DFT results

formula  symmetry  case  method  result  lab value
hexagonal SrMgIn  P-62m  -  DFT-r2SCAN  volume 30.7 Å³/atom  -
La3Mg4Sn4  Immm  119Sn Mössbauer spectrum  DFT-r2SCAN  mean isomer shift against CaSnO3 or SnO2 1.84 mm/s  -
orthorhombic P2O5  Fdd2  -  DFT-r2SCAN  energy above hull 7 meV/atom; cohesive energy 5.11 eV/atom; density 2.66 g/cm³  density 2.72 g/cm³ (O-form, orthorhombic); P4O10 (phase not stated): cohesive energy 6734.3 kJ/mol (enthalpy of atomisation at 298.15 K)
tetragonal Ni6RuCu  P4/mmm  -  DFT-r2SCAN  formation energy 0.06 eV/atom  -
RaZnAm2O5  I4/mcm  -  DFT-r2SCAN  other spins edge below the valence band top 1.90 eV; other spins edge above the conduction band bottom 2.26 eV  -
rhombohedral La2NCl  R-3m  -  DFT-r2SCAN  quadrupole coupling size (N) 0.130 MHz; highest NQR line (N) 0.098 MHz; field gradient Vzz (Cl) 2.28 ×10²¹ V/m²; field gradient's asymmetry (Cl) 0.00; quadrupole coupling size (Cl) 4.50 MHz; highest NQR line (Cl) 2.25 MHz  -
tetragonal Mn6CoRh  P4/mmm  -  DFT-r2SCAN  mean Bader basin volume (Mn) 12.4 Å³; mean Bader basin volume (Co) 14.1 Å³; mean Bader basin volume (Rh) 18.9 Å³  -
monoclinic La2RhGe  P2_1/m  -  DFT-r2SCAN  elastic constant (C44) 0.5 GPa; elastic constant (C55) 8.5 GPa; elastic constant (C66) 15.6 GPa; elastic constant (C15) 7.5 GPa; elastic constant (C25) 5.0 GPa; elastic constant (C35) 15.1 GPa  -
tetragonal MoFe2Ni9  P4/mmm  -  DFT-r2SCAN  volume 11.1 Å³/atom  -
triclinic C9H8BrNO2  P-1  -  r²SCAN+rVV10  energy above hull 425 meV/atom; cohesive energy 4.82 eV/atom; density 1.91 g/cm³  -
cubic LaRh4Sn  F-43m  -  DFT-r2SCAN  mean Bader basin volume (La) 18.7 Å³; mean Bader basin volume (Rh) 17.2 Å³; mean Bader basin volume (Sn) 19.8 Å³  -
ScHfMn4  F-43m  -  DFT-r2SCAN  quadrupole coupling size (Hf) 479 MHz; highest NQR line (Hf) 103 MHz; field gradient Vzz (Mn) 0.83 ×10²¹ V/m²; field gradient's asymmetry (Mn) 0.61; quadrupole coupling size (Mn) 6.65 MHz; highest NQR line (Mn) 1.88 MHz  -
orthorhombic BaY2CuO5  Pnma  -  r²SCAN shifted to the HSE06 gap  onset of direct absorption at 1 per μm 3.79 eV; calculated onset above band gap 0.01 eV; onset of direct absorption at 10 per μm 3.83 eV; direct absorption at 589 nm 0.00 per μm; efficiency of an ideal solar cell 0.5 μm thick by direct absorption 0.3 %  -
K2In2B2P4O16(OH)2  P-1  -  DFT-r2SCAN  electrons per atom (filled shells, K 3p) 6.0; band centre from the valence band top (filled shells, K 3p) -10.69 eV; electrons per atom (filled shells, In 5s) 0.5; band centre from the valence band top (filled shells, In 5s) -6.08 eV; electrons per atom (filled shells, In 5p) 0.8; band centre from the valence band top (filled shells, In 5p) -4.38 eV  -
tetragonal Hf3CrNi12  P4/mmm  -  DFT-r2SCAN  mean Bader charge (Hf) 1.59 e; mean Bader charge (Cr) 0.84 e; mean Bader charge (Ni) -0.47 e  -
rhombohedral Ba4O3  R-3m  -  r²SCAN+rVV10  electrons outside the atoms per formula unit 0.17  -
brushite (CaHPO4·2H2O)  -  -  r²SCAN+rVV10 shifted to the HSE06 gap  refractive index at long wavelengths 1.56; electronic permittivity 2.45; refractive index at 589 nm 1.57; birefringence at long wavelengths 0.016; birefringence at 589 nm 0.016; Abbe number 84  refractive index 1.557 (brushite, at 589 nm), size of the birefringence 0.012 (brushite)
hexagonal NaBaPdH3  P6_3/mmc  -  DFT-r2SCAN  electron mass (in the ab plane) 0.98 m_e; electron mass (along c) 0.26 m_e  -
LaIr2P2  P4/nmm  -  DFT-r2SCAN  absorption of a small sphere in water (400 to 700 nm) 13 μm²/μm³; absorption of a small sphere in water (700 to 1350 nm) 6.5 μm²/μm³  -
cubic YScIn2  Fm-3m  -  DFT-r2SCAN  colour CIELAB (L*) 80; colour CIELAB (a*) 1; colour CIELAB (b*) -2; colour CIELAB (C*) 2  -
tetragonal K5La4Si4O16F  I-4  -  r²SCAN + SOC  valence spin splitting 0.00 meV; conduction spin splitting 14 meV; conduction spin splitting coefficient α 0.07 eV Å  -
V5Fe6Ga  Immm  -  DFT-r2SCAN  resistivity times mean free path along worst axis 15.7 ×10⁻¹⁶ Ω m²; spin polarisation of current 18 %  -
monoclinic Th2OsInPb  P2_1/m  -  DFT-r2SCAN  volume 27.7 Å³/atom  -
Ta3Nb3Au  P-1  -  DFT-r2SCAN  states at the Fermi level per eV per atom of its element (Ta 5d) 0.84; states at the Fermi level per eV per atom of its element (Nb 4d) 0.79; states at the Fermi level per eV per atom of its element (Au 5d) 0.21  -
AuBi  Cmcm  -  DFT-r2SCAN  reflectance (450 nm) 63 %; reflectance (550 nm) 67 %; reflectance (633 nm) 69 %; reflectance (650 nm) 70 %  -
tetragonal LaNiO3  P4/mbm  -  r²SCAN+U  volume 11.3 Å³/atom  LaNiO3 (R-3c): volume 11.25 Å³/atom (diffraction)
queitite (Pb4Zn2Si3O11(SO4))  -  -  DFT-r2SCAN  formation energy -2.08 eV/atom  -
tetragonal Y5Mg4Ru4  I4/m  -  DFT-r2SCAN  elastic constant (C11) 111 GPa; elastic constant (C12) 54.9 GPa; elastic constant (C13) 70.8 GPa; elastic constant (C33) 108 GPa; elastic constant (C44) 41.9 GPa; elastic constant (C66) 40.5 GPa  -
Ca2IrB  R3m  -  r²SCAN+rVV10  unscreened plasma energy of free electrons 4.12 eV; least unscreened plasma energy over polarisations 2.48 eV; lowest plasmon 8.98 eV; sunlight absorbed by an opaque piece 44 %; daylight through a 10 nm film 46 %; width of hyperbolic range 0.00 eV  -
orthorhombic Ba7CoV6O21Cl4  Cmcm  -  r²SCAN+U  field gradient Vzz (Co) 8.23 ×10²¹ V/m²; field gradient's asymmetry (Co) 0.43; quadrupole coupling size (Co) 83.5 MHz; highest NQR line (Co) 17.6 MHz  -
hexagonal Nb4C2BiS  P-6m2  -  DFT-r2SCAN  calculated band gap 0.00 eV  -
orthorhombic MnNiPdPt  Pmmm  -  DFT-r2SCAN  sizes of spin moments (with spin-orbit coupling, Mn) 3.96 μB; sizes of spin moments (with spin-orbit coupling, Ni) 0.86 μB; sizes of spin moments (with spin-orbit coupling, Pd) 0.32 μB; sizes of spin moments (with spin-orbit coupling, Pt) 0.32 μB; net spin moment (with spin-orbit coupling) 5.36 μB per formula unit  -